Computed values

crystal	symmetry	case	method	result	experiment
molybdenum diphosphide	No. 191	-	N12-SX	average DOS within approximately ±0.2 eV of the Fermi level 0.407 states/eV per atom	-
C10HgMn2O10	No. 2	-	HSE06	theoretical lowest direct bandgap 3.767 eV	-
FeCoPdNi	No. 10	-	r2SCAN	magnetic moment per atom 1.45 μB/atom	Fe0.25Co0.25Ni0.25Pd0.25 (alloy, Fm-3m): saturation moment per atom = 1.458 μB (50 K, isothermal magnetization curve)
MnFeCo4Ga2	No. 123	-	MACE-MPA-0 (machine-learned potential)	lowest ω_opt(Γ) (< 0 if imaginary) 124.8 1/cm	-
CrPt3S8	C2/m	-	BEEF-vdW	average DOS within approximately ±0.4 eV of the Fermi level 0.273 states/eV per atom; spin polarization around the Fermi energy 28.99 %; maximum site-projected spin moment 2.687 μ_B	-
Zr4TaN4	No. 87	-	BEEF-vdW	average DOS within approximately ±0.2 eV of the Fermi level 0.323 states/eV per atom	-
Rb2K2Zn2SiGe	Cm	Cm order with 67% unlike pairs	PET-MAD-S 1.6 (machine-learned potential)	incompressibility 16 GPa	-
YNi2Pb	No. 194	-	r2SCAN	average DOS within approximately ±0.2 eV of the Fermi level 0.596 states/eV per atom	-